Computed values

| Formula | Space group | Case | Method | Result | experimental value |
|---|---|---|---|---|---|
| RbAuI₂ | I-42m | - | r2SCAN+rVV10 | density ρ 5.59 g/cm^3; E_compound − E_competing phases 37 meV atom⁻¹; cohesive energy (E_coh) 2.75 eV/atom | - |
| LiBe₂MoO₄ | R-3m | - | r2SCAN+U | max. atomic moment 1.72 μ_B; μ_0M 0.49 T | - |
| Be₃CH₂ | P-62m | - | DFT (r2SCAN) | formation energy 0.06 eV/atom | - |
| Na4Al3I13 | R3m | - | DFT (PBE) | density ρ 1.94 g/cm^3; E_compound − E_competing phases 20 meV atom⁻¹; cohesive energy (E_coh) 2.51 eV/atom | - |
| AlB2-type NbB2 | P6/mmm | no spin | DFT (r2SCAN) | volume per atom 9.2 Å^3/atom | - |
| Eu₂C₆HS | P3m1 | - | DFT (r2SCAN) | total magnetic moment per atom 1.36 μB per atom | - |
| Pd₂BeSi | P2₁ | - | DFT (r2SCAN) | total magnetic moment per atom 0.00 μB per atom | - |
| BaAg5 | P6/mmm | - | r2SCAN+rVV10 | modulus of rigidity (G) 18 GPa; Young modulus 50 GPa | - |
| Pd₅InSe | P4/mmm | - | DFT (r2SCAN) | total magnetic moment per atom 0.00 μB per atom | - |
| NdInSb2 | C2221 | - | r2SCAN+rVV10 | volume per atom 28.4 Å^3/atom | - |
| MnGeAs2 | I-42d | - | r2SCAN linear response | energy width of the spin-wave dispersion from a linear-response (LR) calculation 42 meV; Weiss constant θ from linear-response J_ij -454 K; magnon velocity from linear response 18.7 km/s | - |
| YFeN₂ | I-42d | - | r2SCAN+rVV10 | total magnetic moment per atom 0.00 μB per atom | - |
| Ag₃Sb | I4₁/amd | - | DFT (r2SCAN) | total magnetic moment per atom 0.00 μB per atom | - |
| VNiB₂ | Pnma | - | DFT (r2SCAN) | mismatch between the occupied parts of the Ni d band and the palladium d band 0.47 eV | - |
| WCoP | P-62m | - | DFT (r2SCAN) | volume per atom 12.0 Å^3/atom | - |
| hydroxylborite (Mg₃(BO₃)(OH)₃) | - | - | r2SCAN+rVV10 | volume per atom 8.4 Å^3/atom | volume = 8.27 Å³/atom (diffraction) |